Computed values

Within DFT-LDA, a sheet of In3Al2GaS6 (remark: doubtful) is found to have a valence band maximum below the vacuum level of 6.90 eV. Within GGA-PBEsol, ordered Cd0.5Zn0.5Te [#25] ((001) in-plane biaxial strain of +1%) is found to have a hole conductivity effective mass (directional harmonic mean) of 0.151 m_0. Experiment gives PbSnO3 (Fd-3m) at ambient pressure a band gap of 2.8 eV (powder, UV-vis diffuse reflectance). cubic perovskite PbSnO3 [Pm-3m] (at 4 GPa, started as Pm-3m) was studied in HSE, where its calculated electronic band gap equals 3.46 eV. ordered W0.5Mo0.5O3 [#99] was studied in HSE06@PBE, where its calculated electronic band gap equals 1.81 eV.